Ca2InSbN [P4/mmm, #123] by r²SCAN => V/N 22.2 Å³/atom
LaNi4P12 [Im-3, #204] by r²SCAN => V/N 14.6 Å³/atom
Ba8Bi4O17 [Cm] by r²SCAN => V/N 18.0 Å³/atom
Ba2RhPt3Bi4 [P-4m2, #115] by r2SCAN+rVV10 => V/N 25.8 Å³/atom
La2RuRh3Sb4 [P-4m2, #115] by r²SCAN => V/N 21.7 Å³/atom
Ba4Zn2In [R-3m, #166] by r²SCAN => V/N 40.6 Å³/atom
Cs2PbCuF6 [Fm-3m, #225] by r²SCAN => V/N 18.1 Å³/atom
C8H10K4O13 [C2, #5] by r2SCAN+rVV10 => V/N 10.8 Å³/atom [expt.: volume 11.05 Å³/atom (135 K, diffraction)]
RbAgZn2Cl6 [C2/c, #15] by r2SCAN+rVV10 => V/N 27.9 Å³/atom
Co2Zn2Ge [P4/mbm, #127] by r²SCAN => V/N 13.2 Å³/atom
Ca2ScZrAs4 [P2/m, #10] by r²SCAN => V/N 23.2 Å³/atom
NdV2O6(IO3) [Pbcm, #57] by r²SCAN => V/N 14.1 Å³/atom [expt.: volume 14.00 Å³/atom (100 K, diffraction)]
HoNiAl2 [Cmcm, #63] by r²SCAN => V/N 17.4 Å³/atom
ZrNi3Si2 [C2/m] by r²SCAN => V/N 13.0 Å³/atom
La2Ru2In [Immm, #71] by r²SCAN => V/N 23.7 Å³/atom
Cs3NpPu2Se6 [C2/m, #12] by r2SCAN+rVV10 => V/N 33.9 Å³/atom
RbNpO3 [Pm-3m, #221] by r²SCAN => V/N 16.0 Å³/atom
WRu5Si4 [P4/mmm, #123] by r²SCAN => V/N 12.8 Å³/atom
Er3Ni13B2 [P6/mmm, #191] by r²SCAN => V/N 12.3 Å³/atom
Ba4La2Cu2O9 [P-4n2, #118] by r²SCAN => V/N 16.6 Å³/atom
TiTaV4 [F-43m, #216] by r²SCAN => V/N 14.8 Å³/atom
SrCa8Rh2 [C2/m, #12] by r²SCAN => V/N 36.7 Å³/atom
Ba7PtAu4 [Cm, #8] by r²SCAN => V/N 39.6 Å³/atom
Sr2Au4In3Ga [P-4m2, #115] by r²SCAN => V/N 24.2 Å³/atom
Sc2Ir5P2 [P4/mmm, #123] by r²SCAN => V/N 15.0 Å³/atom
Sc5Ni4Pd [P4/mmm] by r²SCAN => V/N 16.0 Å³/atom
Na2HgSe2 [I4/mmm, #139] by r2SCAN+rVV10 => V/N 28.7 Å³/atom
Sr2Pd4AuAs3 [P-4m2] by r²SCAN => V/N 20.3 Å³/atom
RbK2ZnCl5 [I4/mcm, #140] by r2SCAN+rVV10 => V/N 27.2 Å³/atom
Ca4Pd2Cu [Cm, #8] by r²SCAN => V/N 26.4 Å³/atom
La2Ag2Au [Amm2, #38] by r²SCAN => V/N 25.9 Å³/atom
Rb4AuHCl2 [P2/m, #10] by r2SCAN+rVV10 => V/N 35.0 Å³/atom